{"compound": "TiVCN", "space_group": "R3m, rhombohedral", "method": "DFT (PBE)", "density of states within about 0.2 eV of the Fermi level [states/eV per atom]": 0.415, "mean Fermi velocity [10⁵ m/s]": 4.317}
{"compound": "MoP", "space_group": "P6_3/mmc, hexagonal", "system": "initially NiAs-type", "method": "DFT (PBEsol)", "density of states within about 0.2 eV of the Fermi level [states/eV per atom]": 0.431, "mean Fermi velocity [10⁵ m/s]": 5.883, "energy relative to the WC type structure [meV/atom]": 53.66}
{"compound": "AuGa2", "space_group": "Fm-3m", "method": "DFT-LDA", "density of states within about 0.2 eV of the Fermi level [states/eV per atom]": 0.301, "mean Fermi velocity [10⁵ m/s]": 11.54}
{"compound": "NaCl-type ZrAs", "method": "rVV10", "density of states within about 0.2 eV of the Fermi level [states/eV per atom]": 0.530, "mean Fermi velocity [10⁵ m/s]": 7.038, "shear modulus (Hill average) [GPa]": 55.79, "Young's modulus (Hill average) [GPa]": 143.8, "elastic constant C11 [GPa]": 273.9, "elastic constant C12 [GPa]": 32.93}
{"compound": "ScP", "space_group": "Fm-3m, cubic", "system": "in the ScAs lattice", "method": "r2SCAN+rVV10", "density of states within about 0.2 eV of the Fermi level [states/eV per atom]": 0.097}
{"compound": "Mo2Zr2C3N", "space_group": "R-3m, rhombohedral", "method": "DFT (PBEsol)", "density of states within about 0.2 eV of the Fermi level [states/eV per atom]": 0.371}
{"compound": "Ca4Bi2PN", "space_group": "Amm2, orthorhombic", "system": "in the Sr4Bi2PN lattice", "method": "LDA+SOC", "density of states within about 0.2 eV of the Fermi level [states/eV per atom]": 0.272}
{"compound": "Ag2CuAl", "space_group": "P3m1, trigonal", "system": "at 2.5 gigapascals", "method": "DFT (PBEsol)", "density of states within about 0.2 eV of the Fermi level [states/eV per atom]": 0.206, "mean Fermi velocity [10⁵ m/s]": 9.908}
{"compound": "La2ScTiO6", "space_group": "P4/mmm, tetragonal", "system": "at 3 gigapascals", "method": "DFT (PBE)", "density of states within about 0.2 eV of the Fermi level [states/eV per atom]": 0.482, "spin polarisation near the Fermi level [%]": 15.46}
{"compound": "CoPdGe2", "space_group": "P2_1, monoclinic", "system": "in the RuPdGe2 lattice", "method": "DFT-LDA", "density of states within about 0.2 eV of the Fermi level [states/eV per atom]": 0.518}
{"compound": "Fe3Si", "space_group": "Pm-3m, cubic", "system": "in the Fe3Ge lattice", "experimental value": "unstrained Fe3Si (DO3 ordered, Fm-3m): ordered moment = 1.35 μB (for Fe, polarized neutron diffraction)", "method": "DFT (PBEsol)", "density of states within about 0.2 eV of the Fermi level [states/eV per atom]": 0.797, "mean Fermi velocity [10⁵ m/s]": 2.341, "spin polarisation near the Fermi level [%]": -66.25, "largest spin moment on one atom [μB]": 2.107}
{"compound": "MgMnSc2", "space_group": "Pmm2, orthorhombic", "system": "at 8 gigapascals", "method": "DFT (PBE)", "density of states within about 0.2 eV of the Fermi level [states/eV per atom]": 1.039, "spin polarisation near the Fermi level [%]": -29.92, "largest spin moment on one atom [μB]": 2.429}